[PBEsol, for the best-conducting or the mean polarisation] Pd4HgIn3 [P4/mmm], wavelength: 800, thickness: 10: energy of the lowest plasmon for the best-conducting or the mean polarisation = 10.94 eV
[r2SCAN] hexagonal Rh₃₀Sc₆Ge₁₉ [P6̄], no spin: density = 9.35 g/cm³, cohesive energy = 5.47 eV/atom, states at Fermi level = 0.357 per eV per atom
[r2SCAN, from the Fermi surface] monoclinic Pt₃Nb [P2₁/m]: mean plasma frequency = 2.77 eV
[PBEsol] LaYBr2 [P-3m1]: phonon-limited resistivity at 300 K along the best direction = 18.19 μΩ cm, ratio of the highest to the lowest resistivity by direction = 7.68, phonon-limited resistivity at 77 K by Ziman's formula = 4.69 μΩ cm, rise of the phonon-limited resistivity with temperature at 300 K = 0.35 % per K, Drude lifetime of the electrons at 300 K = 24.3 fs, plasma energy in PBEsol = 2.81 eV
[r2SCAN+rVV10] orthorhombic HfRaSeS₂ [Ima2]: theoretical band gap = 1.07 eV
[r2SCAN+rVV10] orthorhombic HfS₂ [Pca2₁]: magnetic moment = 0.00 μB per atom
[r2SCAN] tetragonal LaLiSb₂ [I4/mmm]: density = 5.98 g/cm³, energy above competing phases = 14 meV/atom, states at Fermi level = 0.17 per eV per atom
[r2SCAN] orthorhombic TiBaO₃ [Cmc2₁]: highest vibration at Γ, without the longitudinal shift = 748 cm⁻¹, strongest Raman line between 120 and 400 cm⁻¹ = 233 cm⁻¹, scattering efficiency of the strongest Raman line between 120 and 400 cm⁻¹ = 1293.6 10⁻⁹ per cm and steradian, scattering efficiency of all the Raman lines between 120 and 400 cm⁻¹, longitudinal ones aside = 6492.1 10⁻⁹ per cm and steradian, share of the strongest Raman line between 120 and 400 cm⁻¹ in the area of all above 50 cm⁻¹, longitudinal ones aside = 16 %; vs measured: TiBaO3 (P4mm): highest zone-centre phonon 515 cm⁻¹ (single crystal, Raman)
[PBEsol] tetragonal Hg₂Mg₇Ba [P4/mmm], wavelength: 633, thickness: 10: chroma C* = 2, share of sunlight that a flat surface absorbs = 15 %, transmittance of daylight through a film 10 nm thick = 26 %, width of the hyperbolic range of photon energy = 0.00 eV, contrast of the reflectance between polarisations at 633 nm = 2 points
[r2SCAN+rVV10] Cs3BiO4 [Pnma]: magnetic moment = 0.00 μB per atom
[r2SCAN+rVV10] rhombohedral Ga₂MgSe₄ [R3̄m]: frequency of the strongest Raman line = 87 cm⁻¹, scattering efficiency of the strongest Raman line above 50 cm⁻¹ = 2974.9 10⁻⁹ per cm and steradian, scattering efficiency of all the Raman lines above 50 cm⁻¹, longitudinal ones aside = 5966.8 10⁻⁹ per cm and steradian, share of the strongest Raman line in the area of all above 50 cm⁻¹, longitudinal ones aside = 50 %, highest vibration at Γ, without the longitudinal shift = 329 cm⁻¹
[HSE06] monoclinic H₄F₅Cl [Cm]: theoretical least direct gap = 5.52 eV
[r2SCAN] Ru2RhPt4H [I4/mmm]: formation energy = 0.05 eV per atom
[r2SCAN, from the Fermi surface] Ti7Rh9 [C2/m]: mean plasma frequency = 2.38 eV
[r2SCAN] Lu2PtHg [Fm-3m]: volume = 21.5 Å³ per atom
[r2SCAN] tetragonal Al₆Au₂Pt [I4/mmm]: density = 7.78 g/cm³, energy above competing phases = 7 meV/atom, cohesive energy = 4.44 eV/atom, states at Fermi level = 0.32 per eV per atom
[r2SCAN+rVV10] tetragonal PdRb₄S [I4₁/amd]: hole mass in the heaviest direction = 2.39 mₑ, holes' distance to the next band at their edge = 0.78 eV, electrons' least distance to the next band, among the states near their edge = 0.53 eV, holes' least distance to the next band, among the states near their edge = 0.66 eV, mean mass of the heavier carrier = 1.62 mₑ
[r2SCAN+rVV10] trigonal Pb₂SrI₆ [P3̄1m] (remark: without LO-TO splitting): highest zone-center phonon = 131 cm⁻¹
[r2SCAN] Rb2ZrAs2 [I-42d]: electronic permittivity = 7.83
[r2SCAN, from the optical spectrum] SrPt2Ge2 [I4/mmm], wavelength: 633, thickness: 10: plasma energy of the free electrons = 5.58 eV
[HSE06] tetragonal BaN₃I [I4/mmm]: theoretical least direct gap = 4.74 eV
[at 0 K, the Pockels tensor] monoclinic Pb₂SO₄F₂ [C2/c]: largest clamped Pockels coefficient r = 0.00 pm/V, largest clamped n³r over the permittivity along the field = 0.00 pm/V, clamped n³r in the best direction = 0.0 pm/V
[r2SCAN] rhombohedral SnCaN₂ [R3̄m]: electron effective mass = 0.22 electron masses
[r2SCAN] monoclinic Ru₂La₅ [C2/c]: magnetic moment = 0.00 μB per atom
[r2SCAN] orthorhombic RhMnGe [Pnma]: largest atomic moment = 3.89 μB, magnetisation = 1.02 T, size of the spin polarisation at Fermi level = 3 %, lead of parallel spins over the best other order = 26 meV per magnetic atom
[r2SCAN] orthorhombic GaLaCaO₄ [Cmc2₁]: formation energy = -3.00 eV per atom
[r2SCAN+rVV10] triclinic MoO₃·H₂O [P1̄]: formation energy = -1.64 eV per atom; vs measured: formation enthalpy -250 kcal/mol for H2MoO4, or -1.549 eV/atom (white, 298 K)
[r2SCAN+rVV10] trirutile MgSb₂O₆: formation energy = -2.02 eV per atom; vs measured: formation enthalpy -1743 kJ/mol (bystromite (tetragonal), powder, 298.15 K, high-temperature oxide melt solution calorimetry)
[r2SCAN+rVV10] orthorhombic AlNaS₂ [Pna2₁]: largest coupling of a longitudinal thickness vibration = 15.1 %, largest longitudinal piezoelectric stress coefficient = 0.77 C/m², largest transverse coefficient e31,f of a clamped film = 1.06 C/m², largest harvesting figure e31,f²/ε = 14.6 GPa, largest coupling of a shear thickness vibration = 25.3 %
[r2SCAN] wurtzite-derived TiZnN₂: density = 4.90 g/cm³, cohesive energy = 5.00 eV/atom
[r2SCAN+rVV10] tetragonal SnCdLi₂Te₄ [I4̄]: density = 4.80 g/cm³, energy above competing phases = 2 meV/atom, cohesive energy = 2.90 eV/atom
[r2SCAN] orthorhombic SnCu₂Rb₂Te₄ [Fmm2]: density-of-states mass of the electrons = 0.453 mₑ, electron mass in the lightest direction = 0.44 mₑ, electron mass in the heaviest direction = 0.50 mₑ, electrons' distance to the next band at their edge = 2.16 eV, density-of-states mass of the holes = 1.586 mₑ, hole mass in the lightest direction = 0.384 mₑ